Simulation summary

At the PET-MAD-S 1.6 (machine-learned potential) level, sulfur-site arsenic (As_S) (next to 3 Nb) in NbMoSSe3 in P3m1, #156 (1 in 6) (remark: doubtful: it includes the strain energy of another functional's geometry) shows a substitution energy of 1.90 eV.

According to AM05, bromine-site selenium (Se_Br) in CdSbS2Br in C2/m, #12 (16.7% Se) (remark: doubtful: the moment doesn't fit the electron count, so bands are partly filled on this k-mesh) has a net spin magnetic moment per cell of 0.620 Bohr magnetons and a highest spin moment of any atom of 0.162 Bohr magnetons.

According to r2SCAN+rVV10, neutral tantalum on the molybdenum site (Ta_Mo) (site 2 of 2) in TaWMo2Se8 in Pmm2, #25 (24-atom cell) (remark: doubtful) has a near-Fermi-level density of states (DOS, window half-width ≈ 0.4 eV) of 0.382 states/eV per atom.

At the PBEsol level, a neutral zinc-site vacancy (V_Zn) (next to 3 S and 1 Se) in Zn2SSe in P3m1, #156 (36-atom cell) (remark: doubtful) shows a net spin magnetic moment per cell of 0.438 Bohr magnetons and a highest spin moment of any atom of 0.027 Bohr magnetons.

According to LDA, a neutral copper-site vacancy (V_Cu) in Ag2CuAl2 in Immm, #71 (35-atom cell, from the pure elements) (remark: doubtful: it includes the strain energy of another functional's geometry) has a defect formation enthalpy ΔH_f of 0.64 eV.

According to PET-OMat-S (machine-learned potential), rhombohedral LN in R3c, #161 has a V/N of 11.1 Å3/atom. As measured, it has a volume of 10.62 Å³/atom (293 K, diffraction).

At the PW91 level, a free-standing 2D crystal of ZrSeTe in R3m, #160 (1 layer) (remark: doubtful) shows an E_vac − E_CBM of 5.26 eV.

At the rev-vdW-DF2 level, the (100) Ti2SiGe3 surface in C2, #5 (8.7 Å film) shows a vacuum work function of 4.47 eV.

According to PBE, the (001) Sc2AlN3 surface in Immm, #71 (4.6 Å film) has a vacuum work function of 3.21 eV.

At the LDA (VWN) level, Zr2Ti3Nb in P-6m2, #187 shows a near-Fermi-level density of states (DOS, window half-width ≈ 0.4 eV) of 1.351 states/eV per atom.

According to PBE, the (11-20) NiCu2Al surface in P3m1, #156 (8.0 Å film) has a mean nearest-neighbour (NN) spacing of 2.434 angstrom, a z_max − z_min of the slab's atomic positions of 7.046 angstrom and a separation of the closest pair of atoms of 2.331 angstrom.

At the PBEsol level, germanium-site arsenic (As_Ge) (next to 4 Ge) in Ge2Si in Imma, #74 (1 in 20) shows a unit-cell edge length a of 3.958 angstrom, a length of lattice vector b of 3.957 angstrom, a c-axis lattice parameter of 16.83 angstrom, a mean dopant–neighbour distance over the 4 closest atoms of 2.492 angstrom and a relative change in mean atomic volume of 0.221 %.

According to r2SCAN, Na2H6SeSO10 in P1, #1 has a CBM effective mass of 0.80 mₑ.

According to HSE06, the (001) RbBiO2 surface in C2/c, #15 (5.0 Å film) has a theoretical VBM–CBM gap of 3.46 eV.

According to HSE03, a sheet of HfSeS has a theoretical VBM–CBM gap of 1.23 eV.

According to PBE, Mg2SnGeO6 in R3, #146 has a theoretical largest E_g near the Fermi energy of 2.384 eV and a theoretical highest occupied to lowest unoccupied eigenvalue gap of 2.384 eV.

According to LDA, the (110) B2 ZrRu surface in Pm-3m, #221 (9.1 Å film) has a near-Fermi-level density of states (DOS, window half-width ≈ 0.2 eV) of 0.776 states/eV per atom.

At the PBE level, the (10-10) Sc2InAl3N6 surface in P31m, #157 (9.8 Å film) (remark: doubtful: it includes the strain energy of another functional's geometry) shows an E_surf of 1.33 J/m².

At the r2SCANh level, In substituting for Sc (site 1 of 3) in YSc5N6 in P2/m (1 in 10) shows a theoretical largest E_g near the Fermi energy of 1.298 eV and a theoretical highest occupied to lowest unoccupied eigenvalue gap of 1.298 eV.

According to PBEsol, Ga10AlSbP12 in P1 (remark: doubtful: the gap is so narrow that the bands may be inverted) has a CBM effective mass of 0.26 mₑ.

At the r2SCAN level, the (010) cotunnite-type barium dihydride surface (10.3 Å film) shows an ionization potential of 3.96 eV.

According to PET-MAD-S 1.6 (machine-learned potential), a neutral boron-site vacancy (V_B) (8-fold site) in LaB4C2 in Amm2, #38 (28-atom cell, from the pure elements) has a defect formation enthalpy ΔH_f of 1.04 eV.

According to HSE06, Hg2Cd2Se2TeS in Cmm2, #35 (remark: doubtful: it includes the strain energy of another functional's geometry) has an alloy formation enthalpy from the Pmm2 parent compounds HgCdSeTe and HgCdSeS of 8.674 meV per atom.

At the PBEsol level, P substituting for S (next to 2 Mo and 1 Re) in MoReS2Te2 in Imm2 (1 in 8) shows a near-Fermi-level density of states (DOS, window half-width ≈ 0.4 eV) of 0.459 states/eV per atom.